[r2SCAN] (1 0 7)-oriented Cu3Zr4 surface [#139]: work function Φ = 3.84 eV
[r2SCAN] GdPZr [#139]: atomic volume = 21.3 Å³ per atom
[PBEsol] barium copper tin selenide [#40]: shear modulus of elasticity = 22 GPa, Young's modulus E = 55 GPa
[RPBE] (1 1 0)-oriented Heusler Co2FeSn surface: Ead of H using RPBE = -0.559 eV
[r2SCAN] SrRh2Ge2 [I4/mmm]: formation energy per atom = -0.85 eV per atom
[r2SCAN] IrZr2 [#140]: atomic volume = 20.4 Å³ per atom
[HSE06] Mg8ZnN6 [C222]: magnetic moment per atom = 0.00 μB/atom
[r²SCAN with the RPA's correction] InPt2Sb [#187], neutral platinum vacancy (V_Pt): Pt vacancy formation energy with RPA correction = 1.42 eV
[r2SCAN] (1 1 0)-oriented Cu3LaNi4O12 surface [#204]: surface energy = 1.31 J m-2
[r2SCAN] barium yttrium oxide [#62]: mass per unit volume = 5.77 g/cm³, energy relative to competing phases = -29 meV/atom, cohesion energy = 6.68 eV per atom
[r²SCANh] double perovskite barium manganese tungstate [#225]: largest site-resolved magnetic moment = 4.23 μ_B, μ_0M_s = 0.00 T, energy by which FM order is favored over the best competing order = -11 meV per magnetic atom; vs observed: ordered moment = 4.5 μB (cubic double perovskite, for Mn, 2 K, neutron powder diffraction)
[HSE06] mercuric molybdate [#88], neutral oxygen vacancy (V_O), O-rich: formation enthalpy = 2.93 eV
[r2SCAN] Sc7Ru2Te2 [Imm2], (051) surface: surface energy = 0.95 J m-2
[r²SCAN+rVV10] BiHgSb [#156]: shear modulus of elasticity = 14 GPa, Young's modulus E = 37 GPa
[r2SCAN] ordered CuBSe0.5S1.5 [#5]: mass per unit volume = 4.57 g/cm³, energy relative to competing phases = 21 meV/atom, cohesion energy = 4.31 eV per atom
[the study of doping limits (r²SCAN+rVV10, against HSE06's band edges)] Ga2SiTe [#122]: EC − EF at the n-type doping limit = 0.476 eV, p-type pinning energy relative to the VBM = 0.05 eV
[r2SCAN] α-quartz GeO2 [P3121]: mass per unit volume = 4.26 g/cm³, energy relative to competing phases = 58 meV/atom, cohesion energy = 4.95 eV per atom; vs observed: density = 4.228 g/cm³ (hexagonal, α-quartz type), cohesive energy = 4.9094 eV per atom (hexagonal, 0 K)
[r²SCAN+rVV10] (0 0 1)-oriented Au2CuSr3 surface [#62]: surface energy = 0.69 J m-2
[r²SCANh] MnO5V2 [#63]: formation energy per atom = -2.59 eV per atom
[HSE06] AuLa4O18Si5 [#1]: calculated smallest direct band-gap energy Eg,dir = 2.50 eV
[DD-RSH-CAM with spin-orbit coupling] LuGaO3 [P63cm]: calculated band-gap energy = 5.96 eV
[r2SCAN] Co5Fe2Ga [#55]: formation energy per atom = -0.08 eV per atom
[r²SCAN+rVV10] Cu2GeHgS2Se2 [#5]: mass per unit volume = 6.10 g/cm³, energy relative to competing phases = 20 meV/atom, cohesion energy = 3.41 eV per atom
[r2SCAN] O25P6Sr10 [#143]: magnetic moment per atom = 0.00 μB/atom